Formula & Space group & Case & Theory & Remark & Atomic volume [A^3/atom] & observed \\
\hline
2H-tungsten diselenide & P6_3/mmc & +0.5% isotropic strain within the (0001) plane & MACE-MPA-0+D3(BJ) (machine-learned potential) & - & 20.8 & unstrained WSe2 (P63/mmc): volume = 20.15 Å³/atom (diffraction) \\
C3NTi4 & R-3m & - & SevenNet-l3i5 (machine-learned potential) & - & 10.0 & - \\
Ruddlesden–Popper Li2O7SrTa2 & I4/mmm & - & MACE-MPA-0 (machine-learned potential) & - & 12.4 & volume = 11.83 Å³/atom (diffraction) \\
Co2O6SrZr & P4/mmm & at a pressure of 9 GPa & PET-MAD-S 1.6 (machine-learned potential) & - & 9.7 & - \\
NbTa3O8 & C2/m & - & MACE-MPA-0 (machine-learned potential) & - & 12.1 & - \\
Ge2Ni5Pd3Si2 & P3m1 & - & DFT-PBEsol & - & 12.4 & - \\
W3MoO12 & R-3 & -1% biaxial strain in the (11-20) plane & PET-OMAD-S (machine-learned potential) & - & 13.0 & - \\
O6Sr2TiZr & Amm2 & at a pressure of 4 GPa & PET-OMat-S (machine-learned potential) & - & 13.3 & - \\
Cd4SeTe3 & P3m1 & +1% isotropic strain within the (0001) plane & PET-OMAD-S (machine-learned potential) & - & 33.1 & - \\
B2 nickel monoaluminide & Pm-3m & at a pressure of 2 GPa & DFT-PBE & - & 12.0 & NiAl (Pm-3m) at ambient pressure: volume = 11.96 Å³/atom (diffraction) \\
TaTiC2 & R-3m & - & DFT-PBE & - & 10.7 & - \\
rock-salt LiCl & Fm-3m & +3% biaxial strain in the (110) plane & DFT (r2SCAN) & - & 17.5 & unstrained LiCl (Fm-3m): volume = 17.00 Å³/atom (diffraction) \\
AsNbPTa & Pmm2 & uniaxially strained by -1.6% along [010] & DFT-PBEsol & - & 16.2 & - \\
stannite Cu2HgSe4Sn & - & uniaxially strained by +1.5% along [001] & DFT (r2SCAN) & - & 24.8 & unstrained Cu2HgSe4Sn (I-42m): volume = 24.25 Å³/atom (diffraction) \\
In5S2Te3 & I4/mmm & uniaxially strained by -3% along [100] & PET-MAD-S 1.6 (machine-learned potential) & - & 27.0 & - \\
Fe3NRh & Pm-3m & +1.6% isotropic strain within the (111) plane & DFT-PBE & doubtful & 11.6 & - \\
titanium monosilicide (TiSi) & Cmmm & - & DFT-PBEsol & - & 14.1 & - \\
β-quartz GeO2 & P6222 & - & rigid-ion Morse (force field) & - & 17.1 & GeO2 (P42/mnm): volume = 9.22 Å³/atom (diffraction) \\
trigonal Te & P3121 & -1% biaxial strain in the (0001) plane & DFT-PBE & - & 34.6 & unstrained Te (P3221): volume = 33.77 Å³/atom (diffraction) \\
O2PbSn & R3m & -1.5% isotropic strain within the (0001) plane & DFT-PBE & - & 18.7 & - \\
Al3P3Zr10 & P-62m & - & SevenNet-0 (machine-learned potential) & - & 19.8 & - \\
Hf3NbO8 & P-4m2 & -2% biaxial strain in the (001) plane & PET-OMat-S (machine-learned potential) & - & 10.8 & - \\
MnNi6Pt & Fm-3m & - & SevenNet-0 (machine-learned potential) & - & 11.6 & - \\
Li2SnTeO6 & R3 & - & revTPSS & - & 10.5 & Li2SnTeO6 (Pnn2): volume = 10.89 Å³/atom (diffraction) \\
As2GaIn2Sb & P3m1 & - & SevenNet-l3i5 (machine-learned potential) & - & 30.0 & - \\
Co3Fe13 & P4/mmm & - & MEAM (force field) & - & 11.6 & - \\
Co2Rh2Ru2TaTi & Pmmm & -1.2% isotropic strain within the (001) plane & PET-OMAD-S (machine-learned potential) & - & 13.0 & - \\
ClPZr & P3m1 & - & PET-OMAD-S+D3(BJ) (machine-learned potential) & - & 21.5 & - \\
CdH2O2 & P3m1 & - & SevenNet-0+D3(BJ) (machine-learned potential) & - & 10.8 & CdH2O2 (Cm): volume = 9.85 Å³/atom (diffraction) \\
GaB7N8 & Imm2 & at 1 GPa & r2SCAN+D4 & - & 9.5 & - \\
Ni2CuZn3 & P4/mmm & +1% biaxial strain in the (110) plane & PET-OMat-S (machine-learned potential) & - & 12.5 & - \\
Hg2SSe & Cm & - & optB88-vdW & - & 28.7 & - \\